DFT results

## cadmium thiochromite thiospinel, (001)-plane biaxial strain: +1%
PBEsol+U results
highest spin moment of any atom: 2.945 μ_B
measured: unstrained CdCr2S4 (normal cubic spinel, Fd-3m): ordered moment = 3 μB (single crystal, for Cr, 2 K, SQUID magnetometry)

## cubic MnGa4 (Im-3m)
DFT (r2SCAN) results
highest spin moment of any atom: 2.002 μ_B
measured: ordered moment = 0.8 μB (cubic PtHg4 type, for Mn, 1.5 K, neutron powder diffraction)

## BaMnSb2 (I4/mmm)
DFT (PBEsol) results
highest spin moment of any atom: 3.620 μ_B
measured: ordered moment = 3.95 μB (for Mn, at 4 K, by neutron diffraction, on a single crystal)

## monoclinic manganous chloride (MnCl2) (C2/m), (001)-plane biaxial strain: -3%
DFT (r2SCAN) results
highest spin moment of any atom: 4.437 μ_B

## tetragonal LiLaMnO4 (P4/nmm)
DFT (r2SCAN) results
highest spin moment of any atom: 2.820 μ_B

## orthorhombic Sn2FeNbO6 (Pmm2)
DFT (PBE) results
highest spin moment of any atom: 3.890 μ_B

## cubic La3GdPt4Bi4 (P-43m), uniaxial strain ε = +1.5% along [001]
DFT (PBE) results
highest spin moment of any atom: 6.957 μ_B
E_strained − E_unstrained: 1.996 meV per atom
axial stress under uniaxial loading (tensile positive): 1.524 GPa

## triclinic Fe2CoBO5 (P-1)
DFT (r2SCAN) results
highest spin moment of any atom: 4.000 μ_B

## tetragonal CeCu2Ge2 (I4/mmm)
DFT (r2SCAN) results
highest spin moment of any atom: 0.881 μ_B
measured: ordered moment = 1.04 μB (tetragonal, single crystal, for Ce, 1.5 K, neutron diffraction)

## CsNaMnO2 (Cccm)
PBE+U results
highest spin moment of any atom: 4.480 μ_B

## NiGa2O4 (R3m), +2.25% uniaxial strain along [0001]
DFT (PBEsol) results
highest spin moment of any atom: 1.442 μ_B

## cubic cadmium dichromium tetraoxide (CdCr2O4) (Fd-3m), with the lattice vectors of CoCr2O4
DFT (LDA) results
highest spin moment of any atom: 2.949 μ_B

## monoclinic K2Fe2V4O13 (C2/m)
DFT (r2SCAN) results
highest spin moment of any atom: 4.040 μ_B

## hexagonal gadolinium sesquioxide (Gd2O3) (P6/mmm)
DFT (PBE) results
highest spin moment of any atom: 6.777 μ_B

## rutile vanadium(IV) oxide
DFT (PBEsol) results
remark: doubtful
highest spin moment of any atom: 0.800 μ_B

## cubic GeCo (Pm-3m), ferromagnetically ordered
DFT (r2SCAN) results
highest spin moment of any atom: 1.001 μ_B

## tetragonal Na2MnZnF6 (P4/mmm)
DFT (r2SCAN) results
highest spin moment of any atom: 4.580 μ_B

## triclinic CuWO4 (P-1)
DFT (PBE) results
highest spin moment of any atom: 0.607 μ_B
measured: ordered moment = 0.67 μB (for Cu)

## monoclinic Ag4VOsO6 (C2)
PBE+U results
highest spin moment of any atom: 1.890 μ_B

## rhombohedral nickel(II) stannate (NiSnO3) (R-3)
AM05 results
highest spin moment of any atom: 1.548 μ_B

## BaNi2B2O7 (Cmcm)
DFT (r2SCAN) results
highest spin moment of any atom: 1.860 μ_B

## monoclinic SrAgCrF7 (C2)
PBE+U results
highest spin moment of any atom: 2.900 μ_B

## CuCrO2 (C2/m)
DFT (PBE) results
highest spin moment of any atom: 2.742 μ_B
measured: CuCrO2 (R-3m): ordered moment = 2.8 μB (single crystal, for Cr, 5 K, neutron diffraction)

## monoclinic manganese silicon nitride (MnSiN2) (Cm), uniaxial strain ε = -4.5% along [001]
DFT (PBE) results
highest spin moment of any atom: 1.701 μ_B

## monoclinic NaCrS2O8 (C2/m)
DFT (r2SCAN) results
highest spin moment of any atom: 2.870 μ_B

## orthorhombic dilithium manganese silicate (Li2MnSiO4) (Fmm2), +1% (100) biaxial strain, out-of-plane dimension fixed
DFT (PBE) results
highest spin moment of any atom: 4.755 μ_B

## AgCuCoSn (F-43m), at 7.5 GPa
DFT (r2SCAN) results
remark: doubtful
highest spin moment of any atom: 1.541 μ_B

## monoclinic Ba2Ni3F10 (C2/m)
PBE+U results
highest spin moment of any atom: 1.840 μ_B

## monoclinic Li4RuIrO6 (C2), (010)-plane biaxial strain: +1.6%
TPSS results
highest spin moment of any atom: 1.673 μ_B

## TiYTa2O8 (C2)
PBEsol+U results
highest spin moment of any atom: 0.908 μ_B

## rhombohedral MnP2FeO6 (R3), (0001)-plane biaxial strain: -1.5%
DFT (PBE) results
highest spin moment of any atom: 3.896 μ_B
E_strained − E_unstrained: 2.036 meV per atom
average in-plane normal stress (+ tensile, − compressive): -1.382 GPa

## orthorhombic Lu3FeB7 (Cmcm)
DFT (PBE) results
highest spin moment of any atom: 0.000 μ_B